DFT results

formula & symmetry & system & expt. & theory & result \\
\hline
Ni4 Zn1 Zr1 & #216 & +1.6% strain along the [001] axis, no transverse cell relaxation & - & DFT-PBEsol & mean density of states in a window of roughly ±0.2 eV centred on E$_{F}$ 0.630 states/eV per atom; E$_{strain}$ 2.230 meV per atom; σ (uniaxial, tension positive) 4.189 GPa \\
half-Heusler TaFeSb & F-43m & - & a = 5.938 Å (cubic half-Heusler, ceramic, powder XRD) & DFT-PBE & density ρ 11.29 g/cm^3; average nearest-neighbor distance ⟨d$_{NN}$⟩ 2.577 Å; a-axis length 5.952 Å; avg. NN distance at the Ta site (4 neighbors) 2.577 Å \\
In1 S1 & - & 2D form, uniaxial strain ε$_{xx}$ = +1.5%, x ∥ shortest lattice vector & - & DFT-PBEsol & average nearest-neighbor distance ⟨d$_{NN}$⟩ 2.517 Å; height difference Δz between the highest and lowest atoms 5.135 Å; min. S–1NN distance 2.517 Å; largest S–ligand distance in the first coordination shell 2.525 Å; in-plane transverse strain -0.463 % \\
rock salt SrTe & - & - & smallest direct gap = 3.6 eV (optical spectroscopy) & DFT-r2SCAN & calculated direct gap E$_{g}$,dir 2.893 eV \\